formula; space group; case; theory; remark; result; measured
Cd₃HgTe₄; I4̄2m; -; HSEsol; -; E_f -0.47 eV per atom; -
ytterbium monoxide (YbO); Fm3̄m; no spin; r²SCAN0; -; "calculated lowest direct bandgap 1.79 eV; mass density 11.02 g/cm3"; YbO (Fm-3m): band gap = 0.25 eV (film, optical absorption)
C₁₆OsSi₁₅; Cm; -; r²SCAN; -; calculated band gap 1.15 eV; -
CF₃NaO₃S; R3̄; -; r²SCAN+rVV10; -; E_f -1.75 eV per atom; -
Ba₆O₂Sb₃; I4/mmm; -; r²SCAN+rVV10; -; V/N 35.3 A^3/atom; -
Ge₂Rh₂Y; I4/mmm; (001) surface plane; RPBE; -; "RPBE adsorption energy of O -1.20 eV; RPBE adsorption energy of N -0.38 eV; nitrogen adsorption energy minus oxygen adsorption energy calculated with the RPBE functional 0.82 eV"; -
FePd4; I4/m; -; r²SCAN; -; "highest magnetic moment on any atom 3.57 μB; magnetization 0.73 T; absolute spin polarisation at the Fermi level 75 %; E(lowest non-FM order) − E(FM) 14 meV per magnetic atom"; -
Sr3CrN4; Pbca; -; r²SCAN; -; V/N 17.1 A^3/atom; volume = 17.02 Å³/atom (293 K, diffraction)
F₁₀Mg₃Rb₄; I4/mmm; -; r²SCAN; -; K0 60 GPa; -
α-molybdenum disilicide; -; (110) surface plane; r²SCAN+rVV10; -; surface energy per unit area 2.58 J m⁻²; -
Co₅FeGe₃; P6₃/mcm; -; r²SCAN, from the Fermi surface; -; mean free-carrier plasma frequency ωpl 2.36 eV; -
Mo₂O₇Zn; P2₁; -; r²SCAN; -; K0 15 GPa; -
IrNd₃Si₂; Pnma; -; r²SCAN; 4f levels left out; calculated band gap 0.00 eV; -
Cr3Si-type Mo₃Os; -; -; r²SCAN+rVV10; -; "mass density 13.03 g/cm3; signed distance to the hull of all other phases (positive above) 30 meV atom⁻¹; cohesive energy 6.64 eV per atom; total density of states (TDOS) at EF 0.90 per eV per atom"; density = 13.1 g/cm³ (approximate)
Bi₅KNb₄O₁₈; Cm; -; HSE; -; calculated lowest direct bandgap 4.05 eV; -
N₄OTi₈; R3̄m; -; r²SCAN; -; "shear modulus 88 GPa; elastic modulus 231 GPa"; -
Pt₂SnSr₂; Fdd2; -; r²SCAN; -; V/N 25.4 A^3/atom; -
HfN₅Sc₄; C2/m; -; r²SCAN; -; "shear modulus 178 GPa; elastic modulus 423 GPa"; -
Mg₃Sc₂Tl₃; P4/mmm; -; r²SCAN; -; K0 53 GPa; -
CaLa₂Sb₂; I4/mmm; -; r²SCAN; -; K0 49 GPa; -
C₂TaY₂; C2/c; face: (1 0 -1), rich: C; r²SCAN; -; "E_surf of the energetically preferred (101̄) termination in the C-rich limit 1.40 J m⁻²; Φ of the (101̄) surface (lowest-energy termination, C-rich limit) 2.82 eV"; -
CuSTeY; P2₁/c; -; r²SCAN+rVV10; -; "mass density 6.06 g/cm3; signed distance to the hull of all other phases (positive above) 17 meV atom⁻¹; cohesive energy 4.88 eV per atom"; -
Cd₈Mg₃SrTe₁₆Zn₄; I4̄; -; HSEsol; -; V/N 33.0 A^3/atom; -
CuHo₅S₄; C2/m; (312̄) surface plane; r²SCAN; -; surface energy per unit area 0.83 J m⁻²; -
CdCu₂GeS₃Se; Cm; (001) surface plane; r²SCAN; may be polar; surface energy per unit area 0.97 J m⁻²; -
As₄Au₂Ba; Fddd; -; r²SCAN; -; V/N 25.8 A^3/atom; -
Pb₂PtZr₆; P6̄2m; -; r²SCAN; -; "mass density 9.41 g/cm3; signed distance to the hull of all other phases (positive above) -13 meV atom⁻¹; cohesive energy 5.55 eV per atom; total density of states (TDOS) at EF 0.79 per eV per atom"; -
BLaO₅Si stillwellite; P3₁; -; r²SCAN; -; "shear modulus 68 GPa; elastic modulus 178 GPa"; -
delafossite CuAlO2; R-3m; interstitial Na; the study of a defect (r²SCAN, against HSE06's band edges); -; "defect formation energy (DFE) with EF at the center of the band gap, under defect-favoring growth conditions 3.74 eV; interstitial formation energy at mid-gap (elemental reference) 1.64 eV"; -
Ni₃RuSi₂; Pmc2₁; (102) surface plane, no spin; r²SCAN; -; surface energy per unit area 2.07 J m⁻²; -
S₂SeZn₃; Cc; -; HSE; -; calculated band gap 2.99 eV; -
NiTi₃Zn₂; P4mm; -; r²SCAN; the magnetic order is undecided; "highest magnetic moment on any atom 0.32 μB; magnetization 0.00 T; absolute spin polarisation at the Fermi level 0.00 %; E(lowest non-FM order) − E(FM) -1 meV per magnetic atom"; -